First-principles data

| crystal | symmetry | system | theory | remark | result | experiment |
|---|---|---|---|---|---|---|
| spinel Ga₂CdO₄ | Fd3̄m, #227 | - | SevenNet-0+D3(BJ) (machine-learned potential) | - | longitudinal wave velocity of the polycrystalline aggregate 6.042 km/s; isotropic aggregate V_S 2.743 km/s; Debye temperature from elastic constants 405.1 K | - |
| MoNbO₅ | Amm2, #38 | on the lattice of VMoO5 | GGA-PBE | - | spin polarization P close to the Fermi level 21.60 %; maximum site-projected spin moment 0.265 Bohr magnetons | - |
| Mo3SnTe8 | Pmm2 | - | rev-vdW-DF2 | - | volume per atom 27.2 A^3/atom | - |
| Zr₂HfPb₃O₉ | Cmmm, #65 | - | MACE-MPA-0 (machine-learned potential) | - | wavenumber of the lowest-lying optical phonon at the Brillouin zone centre (negative if imaginary) -119.1 1/cm | - |
| CdMg₅O₆ | P2/m, #10 | - | GGA-PBE | - | ρ 4.421 g cm⁻³; average nearest-neighbor distance ⟨d_NN⟩ 2.134 Å; a-axis length 5.338 Å; b-axis length 3.069 Å; cell parameter along the c axis 7.565 Å; conventional unit-cell parameter β 90.07 deg | - |
| Ti₂SiGe | Pmmm, #47 | +1% biaxial strain in the (001) plane | r²SCAN | - | D(E) averaged from about 0.2 eV below to about 0.2 eV above E_F 0.532 states/eV per atom | - |
| NiPdFe₂B₂ | Fmm2, #42 | - | PET-OMat-S (machine-learned potential) | - | formation energy from the elements -0.12 eV/atom | - |
| L12 Co₃Nb | Pm3̄m, #221 | - | GGA-PBEsol | - | formation energy from the elements -0.21 eV/atom | Co3Nb (phase not stated): formation enthalpy = -0.153 eV/atom (298 K) |
| Al₃GaO₆ | R3, #146 | +1.5% biaxial strain in the (11-20) plane | GGA-PBEsol | - | out-of-plane strain normal to (112̄0) -0.950 % | - |
| Ni₂GeSi | P2₁, #4 | -0.5% biaxial strain in the (001) plane | GGA-PBEsol | - | a-axis length 4.558 Å; b-axis length 4.504 Å; cell parameter along the c axis 4.636 Å; ρ 7.612 g cm⁻³; average nearest-neighbor distance ⟨d_NN⟩ 2.357 Å; minimum first-shell distance around Si 2.331 Å | - |
| PtS | P42/mmc | +1% biaxial strain in the (001) plane | HSE06@PBE | - | theoretical energy gap 1.63 eV | unstrained PtS (P42/mmc): optical gap = 0.8 eV (298 K) |
| Ca4BiAs | I4mm | at 1.5 GPa | GGA-PBEsol | - | volume change -3.728 % | - |
| zinc-blende ZnSe | F-43m | - | GGA-PBE | - | volume per atom 23.6 A^3/atom | volume = 22.55 Å³/atom (diffraction) |
| cubic GaAs | - | +1.5% biaxial strain in the (110) plane, other dimensions held | GFN1-xTB (tight binding) | without LO-TO splitting | highest-frequency Γ mode without LO–TO splitting 205 1/cm | unstrained GaAs (F-43m): highest zone-centre phonon = 267.5 cm⁻¹ (zone-centre TO phonon) |
| K₂S₂O₄ClF | Pm, #6 | - | GGA-PBEsol | doubtful | hole conductivity effective mass (directional harmonic mean) 0.671 m0 | - |
| SnZnAc₂ | Fm3̄m, #225 | - | MACE-MPA-0 (machine-learned potential) | - | wavenumber of the lowest-lying optical phonon at the Brillouin zone centre (negative if imaginary) 71.65 1/cm | - |